DFT results

At the HSE06 hybrid DFT level, TiNbWAl intermetallic in Cmm2, no. 35 shows a calculated band gap of 0.00 eV. According to r2SCAN meta-GGA, RbKNaTaSe$_4$ in I$\bar{4}$, no. 82 has a formation energy of -1.26 eV/atom. According to r2SCAN meta-GGA, beta-InCl has a lowest optical phonon at the zone centre (negative if imaginary) of 21.63 cm⁻¹. According to SCAN+rVV10, cesium sodium lanthanum iodide (CsNa$_2$LaI$_6$) in R3, no. 146 (remark: doubtful) has a hole mass (harmonic mean over directions) of 1.609 m_e. According to GGA-PBEsol, CdZn5S4Se2 in P3m1 (+2.25% shear strain between [11-20] and [1-100]) has an energy relative to the unstrained cell of 0.929 meV/atom and a shear stress of 0.627 GPa. According to LAK, Ti$_2$Al$_3$Ag$_3$ intermetallic in Pm, no. 6 (remark: doubtful: it includes the strain energy of another functional's geometry) has an energy of mixing from TiAg3 and TiAl3 in the P63/mmc structure of -13.73 meV/atom. At the GGA-PBEsol level, Li3SbSe4 in I-42m (on the lattice of Li3SbS4) shows a mean electronic relative permittivity of 6.752 and a long-wavelength refractive index (mean over directions) of 2.598. According to r2SCAN meta-GGA, TiNb2Al9 in Fmmm (at 7.5 GPa) (remark: without LO-TO splitting) has a highest zone-center phonon frequency of 417 cm-1. At the r2SCAN meta-GGA level, lead tin cadmium telluride (Pb$_2$Sn$_2$CdTe$_5$) in P3m1, no. 156 shows a calculated smallest direct gap of 1.033 eV. According to B3LYP, LuGe$_2$TaO$_8$ in I$\bar{4}$, no. 82 (on the lattice of ScGe2TaO8) has a calculated smallest direct gap of 5.610 eV. According to SevenNet-l3i5 (machine-learned potential), SrCo$_2$Sn$_2$ intermetallic in I4/mmm, no. 139 (remark: without LO-TO splitting) has a highest zone-center phonon frequency of 195 cm-1. According to PBEsol0, Pb$_2$Sn$_2$SeTe$_3$ in R3m, no. 160 (+1% biaxial strain in the (0001) plane) (remark: doubtful: the cells may differ in a second way, such as a distortion that only some of them made, so their differences needn't come from the stated change) has a calculated smallest direct gap of 0.944 eV. According to r2SCAN meta-GGA, zinc phosphide (ZnP$_2$) in Pna2$_1$, no. 33 has a calculated band gap of 1.65 eV. As measured, ZnP2 (P43212) has a band gap of 2.1 eV (single crystal, indirect gap). According to HSE06 hybrid DFT, tantalum cobalt silicide (Ta$_4$CoSi) in I422, no. 97 has an elastic constant C33 of 387.5 GPa, an elastic constant C44 of 104.6 GPa, a Poisson's ratio (Hill average) of 0.307, a longitudinal speed of sound in a polycrystal of 5.129 km/s, a transverse speed of sound in a polycrystal of 2.707 km/s and an elastic Debye temperature of 360.2 K. Experiment gives Ta4CoSi (P4/mcc) a Debye temperature of 346 K (polycrystal, calorimetric, heat capacity at 0.6-10 K). According to GGA-PBEsol, YPt$_2$Al intermetallic in R$\bar{3}$m, no. 166 has a volume of 18.6 Å³/atom. According to LDA+SOC, MgCeSn intermetallic in I4/mmm, no. 139 (+3% biaxial strain in the (100) plane, other dimensions held) has a net magnetic moment of 0.27 μB/atom. At the HSE06@PBE level, ordered Cd$_{0.75}$Hg$_{0.25}$Te in P$\bar{4}$m2, no. 115 shows a calculated smallest direct gap of 1.043 eV. In the lab, Cd0.75Hg0.25Te (alloy, F-43m) shows an optical gap of 1.15 eV (film, electrodeposited as x = 0.72, annealed at 300 C with Hg loss, optical absorption). At the GGA-PBEsol level, Ca$_3$BPO$_3$ in P6$_3$/mmc, no. 194 shows a long-wavelength refractive index (mean over directions) of 2.252 and a birefringence (extraordinary less ordinary index) of -0.132. At the rigid-ion Morse (force field) level, ordered Sr$_{0.75}$Ca$_{0.25}$O in Pm$\bar{3}$m, no. 221 (-1% uniaxial strain along [001]) shows an energy relative to the unstrained cell of 0.937 meV/atom and a uniaxial stress, positive in tension of -1.892 GPa. According to HSE06 hybrid DFT, Li$_6$Au$_2$IBr$_3$ in C2, no. 5 has a calculated band gap of 2.65 eV. At the PET-MAD-S 1.6 (machine-learned potential) level, Ca$_2$Au$_2$AsP in P3m1, no. 156 (+1.8% shear strain between [0001] and [11-20]) (remark: doubtful) shows a lowest optical phonon at the zone centre (negative if imaginary) of 37.27 cm⁻¹. At the rVV10 level, ZrTiSnS6 in P3m1 shows a lowest optical phonon at the zone centre (negative if imaginary) of -56.42 cm⁻¹. At the GGA-PBEsol level, niobium gallium fluoride (NbGaF$_6$) in P312, no. 149 shows a density of 3.084 g/cm³, a mean distance to the nearest neighbour of 1.992 Å, a shortest distance from F to its first shell of neighbours of 1.906 Å and a longest distance from F to its first shell of neighbours of 1.906 Å. At the GGA-PBEsol level, MgGdCu$_2$ intermetallic in Fm$\bar{3}$m, no. 225 shows a density of states within about 0.2 eV of the Fermi level of 0.776 states/eV per atom, a mean Fermi velocity of 4.500 10⁵ m/s, a spin polarisation near the Fermi level of 0.06 %, a shear modulus (Hill average) of 21.77 GPa, a Young's modulus (Hill average) of 59.55 GPa and an elastic constant C11 of 107.8 GPa. According to PET-MAD-S 1.6 (machine-learned potential), hafnium gallium nitride (Hf$_5$GaN$_4$) in I4/m, no. 87 (at 6 GPa) has a lowest optical phonon at the zone centre (negative if imaginary) of 81.28 cm⁻¹. At the HSE06 hybrid DFT level, Mo2SSeTe2 in R3m, no. 160 (biaxial ε_∥ = +2.4%, (0001) plane) shows a calculated smallest direct gap of 1.071 eV. According to r2SCAN meta-GGA, barium silver antimonide (BaAgSb) in P$\bar{6}$m2, no. 187 has a shear modulus (Hill average) of 26.32 GPa, a Young's modulus (Hill average) of 65.74 GPa, an elastic constant C11 of 98.99 GPa, an elastic constant C12 of 36.45 GPa, an elastic constant C13 of 16.59 GPa and an elastic constant C33 of 67.86 GPa. According to PET-OMat-S+D3(BJ) (machine-learned potential), BaTiNb2O8 in P-3m1 (-1.5% uniaxial strain along [11-20]) has a volume of 17.2 Å³/atom. At the vdW-DF2 level, TiZr2 in I4/mmm shows a volume of 22.5 Å³/atom. At the r2SCAN meta-GGA level, Ge$_4$Sn$_2$S$_4$TeSe in Cm, no. 8 (-1% biaxial strain in the (001) plane) (remark: doubtful: it relaxed to a cell whose proportions differ from the given one's by over 8%) shows a volume of 24.1 Å³/atom. At the HSE06+D3(BJ) level, Y$_2$In$_2$Se$_5$S in Cm, no. 8 shows a calculated band gap of 1.38 eV. At the r2SCAN+D3(BJ) level, wurtzite BeO in P63mc (remark: without LO-TO splitting) shows a highest zone-center phonon frequency of 905 cm-1. Measurements on BeO (P63mc) find a highest zone-centre phonon of 1097 cm⁻¹ (bromellite, Raman).